DFT results

hexagonal germanium dioxide by DFT-LDA => CBM effective mass 0.40 m_0
Zr4N4Cl3Br, neutral Cl vacancy (site 1 of 2) in a sheet, 36-atom cell by DFT (PBEsol) (remark: doubtful) => WF 4.2 eV
(10-10)-oriented wurtzite cadmium telluride surface (P6_3mc), t_film = 7.9 Å by DFT-LDA => surface energy σ 0.3 J/m^2
barium iron tantalate (P4/mmm), neutral missing barium atom, periodic cell with 30 atoms by r2SCAN+rVV10 (remark: not the ground state) => density of states within about 0.4 eV of the Fermi energy 0.108 states/eV per atom, spin polarization near the Fermi level 57.30 %, total magnetization of the cell 13.02 Bohr magnetons, largest atomic spin magnetic moment 3.892 Bohr magnetons
HfSnMoS6, sheet by DFT (r2SCAN) => ionisation energy 5.9 eV
SnZrSSe3 (Cm), two-dimensional (2D) nanosheet, 1 monolayer by DFT-LDA => computed Eg 0.7 eV
B2 FeCo (Pm-3m), (110) surface, 9.9 Å film by DFT (PBEsol) => density of states within about 0.2 eV of the Fermi energy 0.655 states/eV per atom, spin polarization near the Fermi level -52.71 %, largest atomic spin magnetic moment 2.826 Bohr magnetons
(11-20)-oriented MoSiC2 surface (P6_3mc), t_film = 7.8 Å by DFT (PBE) => average nearest-neighbor distance ⟨dNN⟩ 1.894 Å, geometric slab thickness excluding atomic radii 6.562 Å, shortest interatomic distance d_min 1.799 Å
Mn2IrCoGe2 (P-6m2), Cu substituting for Ir, 1 in 6 by PET-OMat-S (machine-learned potential) => substitution energy E_sub 0.5 eV
nickel monosilicide, slab cut parallel to the (001) plane, thickness: approx. 11 Å by revPBE => density of states within about 0.2 eV of the Fermi energy 0.391 states/eV per atom
SnGeSb2Se2Te3 (Cm), (010) surface, 11.8 Å film by MACE-MPA-0 (machine-learned potential) => surface energy σ 0.1 J/m^2
Ni2CoFeV12 (Fm-3) by PET-OMat-S (machine-learned potential) => bulk elastic modulus 190 GPa
In4TeSSe2 (Cm) by r2SCAN+rVV10 => CBM effective mass 0.10 m_0
SrLi4Se2I2 (P4/mmm), iodine-site chlorine (4-fold site), 1 in every 8 substituted by DFT (PBEsol) => unit-cell edge length a 4.639 Å, cell length c 11.38 Å, mean dopant–neighbour distance over the 4 closest atoms 3.121 Å, per-atom volume change ΔV/V0 -1.629 %
PbBaN2C2S2Cl2 (Pm) by DFT-LDA => CBM effective mass 0.80 m_0
AuGaS2 (R3m) by PBE+D3(BJ) => cell volume per atom 22 Å^3/atom
rock-salt strontium sulfide (Fm-3m) by MACE-MPA-0+D3(BJ) (machine-learned potential) => cell volume per atom 27 Å^3/atom [measured: volume = 27.14 Å³/atom (diffraction)]
V2RuTiO6 (R3) by PET-OMat-S (machine-learned potential) (remark: doubtful: the cell and its end members may not have kept one structure) => TiVO3–RuVO3 mixing energy (R3c endmembers as reference) 2.081 meV atom⁻¹
niobium oxyphosphate (P4/nmm), neutral interstitial oxygen, 28-atom supercell, elemental reference states by MACE-MPA-0 (machine-learned potential) (remark: doubtful) => energy of formation 1.4 eV
Zn3HgS4 (P-4m2), neutral missing zinc atom (site 1 of 2), +1.2% biaxial epitaxial strain on (001) (ordered-phase indexing), 32-atom simulation cell, elemental phases as reference by PBEsol+D3(BJ) (remark: doubtful: it includes the strain energy of another functional's geometry) => energy of formation 3.8 eV
(110)-oriented AlIrMnTa surface (F-43m), t_film = 8.5 Å by DFT-LDA (remark: doubtful) => surface energy σ 2.9 J/m^2
PtPd2SeS5, two-dimensional (2D) nanosheet by hybrid DFT (HSE06) (remark: doubtful) => CBM depth below vacuum 4.9 eV
Ta6C2N (P312) by DFT (r2SCAN) => unit-cell edge length a 5.361 Å, cell length c 4.918 Å
(11-20)-oriented NiCoFe surface (P3m1), t_film = 6.1 Å by DFT (PBEsol) => surface energy σ 2.7 J/m^2
CoSr2LiN2 (P4_2/mnm), neutral missing cobalt atom, periodic cell with 24 atoms by DFT (PBE) (remark: doubtful: the moment doesn't fit the electron count, so bands are partly filled on this k-mesh) => total magnetization of the cell 6.206 Bohr magnetons, largest atomic spin magnetic moment 1.647 Bohr magnetons
Pt8GeSi3 (P2/m), neutral missing platinum atom (next to 1 Ge, 6 Pt and 3 Si), periodic cell with 24 atoms by DFT (PBE) => density of states within about 0.4 eV of the Fermi energy 0.318 states/eV per atom
tantalum disulfide (R-3m), two-dimensional (2D) nanosheet, 1 monolayer by DFT (PBE) => density of states within about 0.2 eV of the Fermi energy 0.475 states/eV per atom
beta-bismuth monoiodide, iodine-site sulfur (site 2 of 2), 1 in every 12 substituted by r2SCAN+D3(BJ)-ATM (remark: doubtful: it includes the strain energy of another functional's geometry) => substitution energy E_sub 0.9 eV
GeSiO4 (Cmmm), neutral germanium-on-silicon antisite, periodic cell with 24 atoms by r2SCAN+rVV10 => computed widest gap in the density of states around EF 4.008 eV, computed occupied-unoccupied gap 4.008 eV
BiSbSeTe2 (C2/m), two-dimensional (2D) nanosheet, 2-layer slab by rSCAN => ionisation energy 5.1 eV
Al2Ga2SbAs3 (R3m) by DFT (PBE) => formation energy from the elements -0.3 eV/atom
PtSnS4 (Imma) by HSE06@PBE => computed widest gap in the density of states around EF 1.557 eV, computed occupied-unoccupied gap 1.557 eV